Formula & Symmetry & System & Functional & Remark & Result & lab value \\
\hline
monoclinic C14H18Ag2Cl4P2 & C2/m & - & rVV10 & - & density of states within about 0.4 eV of the Fermi energy 0.104 states/eV per atom & - \\
orthorhombic ordered Hf0.25Ti0.75Si & Pmmm & - & PET-MAD-S 1.6 (machine-learned potential) & - & E_form -0.49 eV/atom & - \\
trigonal NaInSnF6 & P312 & - & r2SCAN & - & average volume per atom 17.8 Å3/atom & - \\
PdAu4 & Immm & - & vdW-DF-cx & - & density of states within about 0.2 eV of the Fermi energy 0.347 states/eV per atom & - \\
tetragonal sodium yttrium oxide & I4_1/amd & - & PBEsol & - & computed direct gap Eg,dir 4.300 eV & - \\
Fe5SbAs3 & Imm2 & +2.25% shear strain between [001] and [100] & r2SCAN & - & density of states within about 0.2 eV of the Fermi energy 0.624 states/eV per atom; DOS spin polarization near EF -42.47 %; largest single-site spin moment (m_max) 2.878 μB; E_strain 0.973 meV/atom; shear stress 0.849 GPa & - \\
Zr3S2Se2Te2 & P3m1 & - & r2SCAN+D3(BJ) & doubtful & average volume per atom 26.3 Å3/atom & - \\
monoclinic C2H6Zn & P2_1/c & on the lattice of C2H6Cd & HSE06+D3 & doubtful & hole conductivity effective mass (directional harmonic mean) 2.882 m_e & - \\
MgSc2Fe & P4/mmm & - & MACE-MPA-0 (machine-learned potential) & - & average volume per atom 19.4 Å3/atom & - \\
Co2B & P63/mmc & - & PBEsol & - & softest optical mode frequency at q = 0 (negative if unstable) 105.4 cm⁻¹ & - \\
MoTe2 & C2/m & - & HSE06 & - & computed energy gap 0.00 eV & MoTe2 (2H, P63/mmc): band gap 0.88 eV (300 K, infrared measurement at ambient conditions) \\
orthorhombic MnIr5 & Cmmm & - & PET-OMat-S (machine-learned potential) & - & bulk elastic modulus 240 GPa & - \\
cadmium germanium phosphide chalcopyrite & - & - & r2SCAN & - & computed direct gap Eg,dir 1.237 eV & band gap 1.72 eV (chalcopyrite) \\
trigonal InAl3As2P2 & P3m1 & -1.5% uniaxial strain along [11-20], other dimensions held & mBJ & - & effective mass of electrons 0.41 m_e & - \\
orthorhombic Mo2NbSnS8 & Amm2 & -2.4% uniaxial strain along [001], other dimensions held & LDA & - & computed energy gap 0.00 eV & - \\
monoclinic CsInSe2 & C2/c & - & r2SCAN & doubtful: two programs disagree under PBEsol & effective mass of electrons 0.30 m_e & - \\
xenotime-type lutetium arsenate & - & - & HSE06 & - & E_form -2.50 eV/atom & - \\
rhombohedral Cu2Cd2PSb & R3m & - & PET-OMat-S (machine-learned potential) & without LO-TO splitting & highest-frequency Γ mode without LO–TO splitting 251 cm⁻¹ & - \\
monoclinic BaHfS4 & C2/c & - & r2SCAN & doubtful: two programs disagree under PBEsol & effective mass of electrons 2.17 m_e & - \\
orthorhombic Ti7W5 & Cmmm & -1.5% biaxial strain in the (001) plane & r2SCAN & - & average volume per atom 16.2 Å3/atom & - \\
monoclinic YIrAgAl5 & C2/m & -2% uniaxial strain along [010] & r2SCAN & - & average volume per atom 18.0 Å3/atom & - \\
trigonal SrHfP2O8 & P-3 & - & PBEsol & - & unit-cell parameter a 5.223 Å; cell parameter along the c axis 7.019 Å; density 4.566 g/cm³; nearest-neighbor distance averaged over all atoms 1.675 Å & - \\
tetragonal Co3CuAg4 & P4/mmm & - & WC & - & density of states within about 0.2 eV of the Fermi energy 0.983 states/eV per atom; DOS spin polarization near EF -71.20 %; largest single-site spin moment (m_max) 1.733 μB & - \\
monoclinic BaSeCl & C2/m & on the lattice of BaSCl & r2SCAN & - & hole conductivity effective mass (directional harmonic mean) 1.822 m_e & - \\